First-principles data

rhombohedral Bi2Se3 (R-3m)
functional: r²SCAN+D4
volumetric mass density: 7.41 g/cc
energy above the lowest-energy combination of other phases: -73 meV per atom
observed: density = 7.7 g/cm³ (293 K)

AgCuSe2 (P21/c)
functional: r²SCANh
V/N: 20.4 A^3/atom

Hf2PSe2 (R-3m)
functional: DFT (r2SCAN)
modulus of elasticity in shear: 25 GPa
Young's modulus (Y): 62 GPa

LiNbO2 (P63/mmc)
functional: hybrid DFT (HSE06)
computed direct gap E_g^dir: 2.40 eV
computed fundamental gap including spin–orbit effects: 2.34 eV

BaSrMgTeO6 (#216)
functional: an optimally tuned hybrid with spin-orbit coupling
computed bandgap energy: 5.31 eV

Ra8HfZr7O24 (#139)
functional: DFT (r2SCAN)
energy to create one oxygen vacancy on a crystal facet: 5.92 eV

Zr2AlGe (#38), (111) surface plane, sites: 2
functional: the study of adsorption in the RPA (on RPBE's orbitals and structures)
E_top − E_other for CO (RPA, most favorable other site): 0.56 eV

Ti4ZnGe7 (#119)
functional: DFT (r2SCAN)
modulus of elasticity in shear: 85 GPa
Young's modulus (Y): 205 GPa

Ti2NbAl (#63), (001) surface plane
functional: DFT (r2SCAN)
remark: on (001), next to Nb and Ti
dissociation barrier of adsorbed H2O (r2SCAN): 0.19 eV
r²SCAN transition state energy for dissociative chemisorption of H2O: -0.7 eV
adsorption energy ΔE_ads of H2O dissociated into neighboring fragments, calculated with r2SCAN: -3.87 eV

Y4Ni3Zn (#6)
functional: DFT (r2SCAN)
magnetization M: 0.00 Bohr magnetons per atom

La2CoIrO6 (#14), (10-2) surface plane
functional: DFT (r2SCAN)
specific surface energy: 1.38 J/m^2

Ca2MnIrO6 (P21/c), neutral O vacancy, O-rich
functional: DFT (r2SCAN)
E_f: 3.26 eV

hexagonal palladium silicide
functional: revTPSS
V/N: 13.8 A^3/atom
observed: volume = 13.94 Å³/atom (diffraction)

MgInGaO4 (Imma)
functional: hybrid DFT (HSE06)
magnetization M: 0.00 Bohr magnetons per atom

Ca3In2O6 (#26), neutral Va_{O}, oxygen-rich environment
functional: DFT (r2SCAN)
E_f: 4.48 eV

Y3CoO6 (#148)
functional: r²SCAN+rVV10
electron DOS mass: 13.81 m0
hole DOS mass: 11.11 m0
closest approach in energy of the next band to the lowest conduction band in the vicinity of the CBM: 0.00 eV
minimum directional electron effective mass: 6.13 m0
heaviest principal electron mass: 8.62 m0
absolute CBM offset between spin channels: 0.00 eV

LaPtIn (P-62m), (11-21) surface
functional: DFT (r2SCAN)
hydrogen adsorption energy calculated with the r²SCAN functional: -0.46 eV
oxygen adsorption energy calculated with the r²SCAN functional: -2.03 eV
hydrogen adsorption energy minus oxygen adsorption energy with the r2SCAN meta-GGA functional: 1.58 eV

Ti3BeP2 (#62)
functional: DFT (r2SCAN)
elongation of the equilibrium morphology: 1.13
Wulff shape flatness: 1.03
Wulff area fraction of the main facet family: 37 %
mean specific surface energy of the Wulff polyhedron: 1.94 J/m^2
E_f of a 5 nm nanoparticle: -0.878 eV per atom
sphericity (Wulff construction): 0.94

Ga4GeSb2Se (#121), H_{i}
functional: the study of a defect (r²SCAN, against HSE06's band edges)
defect formation energy for a midgap Fermi level, minimized over the allowed atomic chemical potentials: 1.40 eV

Ba2CuScO4 (#123), face: (0 0 1)
functional: r²SCAN+U
relative area of the {001} form in the equilibrium morphology: 0.0 %

LaNi2In2 (#12)
functional: r²SCAN+rVV10
V/N: 20.2 A^3/atom

Gd7BiNi8O16 (C2/m)
functional: hybrid DFT (HSE06)
V/N: 16.2 A^3/atom

HoAuIn (#189)
functional: DFT (PBEsol)
V/N: 21.8 A^3/atom
observed: volume = 22.02 Å³/atom (diffraction)

La3PbO (#221)
functional: r²SCAN+rVV10
E_form: -1.66 eV per atom

Ni2GeSi (#11)
functional: DFT (r2SCAN)
adsorption energy of H2O calculated with the r²SCAN functional: -0.50 eV
adsorption energy of NH3 calculated with the r²SCAN functional: -0.84 eV
H2O adsorption energy minus NH3 adsorption energy with the r2SCAN meta-GGA functional: 0.336 eV

K4CoMo3O12 (#2)
functional: r²SCAN+U
modulus of elasticity in shear: 13 GPa
Young's modulus (Y): 35 GPa

LiSi2N3 (#36)
functional: an optimally tuned hybrid (PBE-based)
computed E_g^dir − E_g (optimally tuned hybrid): 0.48 eV
tuned short-range Hartree–Fock exchange fraction: 29.5 %
spread of the Wannier function used for tuning: 1.34 Å²

orthorhombic PZO, vanadium replacing Zr
functional: r²SCAN, against HSE06's band edges
E_C − E_D: 1.95 eV
acceptor ionization energy: 2.36 eV
energy separation between the deepest defect level and the nearest band edge: 1.91 eV
photon energy ħω_max at the maximum of the defect emission band: 0.92 eV
classical capture barrier: 0.21 eV

Zn4Ti5GeO16 (Cm)
functional: r²SCANh
V/N: 10.7 A^3/atom

6H-perovskite Ba3MgSb2O9
functional: hybrid DFT (HSE06)
E_form: -2.34 eV per atom

palladium phosphide sulfide (#60)
functional: HSE06+D3
magnetization M: 0.00 Bohr magnetons per atom

AcNbO4 (#88), (001) surface plane
functional: DFT (r2SCAN)
r2SCAN energy change on adsorption of H2 without dissociation: -0.10 eV